Calculated properties

1. La₅YO₉ (space group #8), neutral vacancy on the lanthanum sublattice (site 1 of 5), 45-atom supercell, elemental reference states: DFT-r2SCAN energy of formation 13.4 eV
2. Cs2AgInCl6 double perovskite (space group Fm-3m), Se substituting for Cl, 16.7% Se: SCAN net magnetic moment of the simulation cell (spin only) 0.994 Bohr magnetons, maximum site-projected spin moment 0.358 Bohr magnetons
3. ZnWO4, (001) film, about 7 Å thick: DFT-HSE06 computed minimum direct energy gap 3.479 eV
4. Mg₂Cd (space group #63), (001)-oriented surface, film 5.0 angstroms in thickness: DFT-PBE surface energy per unit area 0.6 J/m^2
5. M'-type YTaO₄: DFT-PBEsol (remark: doubtful: it includes the strain energy of another functional's geometry) enthalpy of formation -3.3 eV atom⁻¹ [experiment: formation enthalpy = -2067 kJ/mol (M' monoclinic, powder, 298 K, oxide melt solution calorimetry with literature oxide enthalpies)]
6. AuMnSn (space group #216), neutral vacancy on the manganese sublattice, 24-atom supercell, elemental reference states: PET-OMat-S (machine-learned potential) energy of formation 0.5 eV
7. NiAs-type TiS, substitutional lead impurity at the titanium site, 1/18 substitution: WC near-Fermi-level density of states (DOS, window half-width ≈ 0.4 eV) 0.699 states/eV per atom
8. Na2ZnSe2 (space group Ibam), N substituting for Se, 12.5% N: HSE06@PBE computed energy separation between the highest filled and lowest empty states 1.612 eV, net magnetic moment of the simulation cell (spin only) 1 Bohr magnetons, maximum site-projected spin moment 0.262 Bohr magnetons